Calculated properties

Compound; Symmetry; Method; Result; expt.
rhombohedral Ga4Au2PtCa; R-3m; DFT-r2SCAN; "reflectance (450 nm) 68 %; reflectance (550 nm) 72 %; reflectance (633 nm) 71 %; reflectance (650 nm) 71 %"; -
Sr2FeWO6; P-1; r2SCAN+U; largest spin moment within a sphere 3.45 μB; Sr2FeWO6 (P21/c): ordered moment 3.86 μB (for Fe, 10 K, neutron powder diffraction)
cubic double perovskite CrAgCs2Br6; -; r2SCAN+U+rVV10; "electrons per atom (filled shells, Cs 5p) 6.0; band centre from the valence band top (filled shells, Cs 5p) -6.62 eV; electrons per atom (filled shells, Ag 4d) 9.9; band centre from the valence band top (filled shells, Ag 4d) -2.31 eV; electrons per atom (filled shells, Cr 3d) 4.5; band centre from the valence band top (filled shells, Cr 3d) -2.16 eV"; -
orthorhombic RhCs3O3; Cmcm; r2SCAN + SOC; r2SCAN gap with the coupling 1.03 eV; -
Ta4CrMn3; P4/mmm; DFT-r2SCAN; bulk modulus 240 GPa; -
Y2Cu4ZnGe3; P-4m2; DFT-r2SCAN; "plasma frequency 4.94 eV; rms Fermi velocity 7.19 ×10⁵ m/s; resistivity times mean free path 15.3 ×10⁻¹⁶ Ω m²; lowest plasma frequency 4.40 eV; highest plasma frequency 5.19 eV; resistivity times mean free path along best axis 13.5 ×10⁻¹⁶ Ω m²"; -
hexagonal GaFeMn; P63/mmc; DFT-r2SCAN; "magnetisation 1.73 T; spin polarisation at Fermi level -16 %"; -
BaPt3GeSi; Cmcm; DFT-r2SCAN; "electrons per atom (filled shells, Ba 5p) 6.0; band centre from the Fermi level (filled shells, Ba 5p) -13.68 eV; electrons per atom (filled shells, Pt 5d) 9.1; band centre from the Fermi level (filled shells, Pt 5d) -3.58 eV; electrons per atom (filled shells, Ge 4s) 1.5; band centre from the Fermi level (filled shells, Ge 4s) -9.35 eV"; -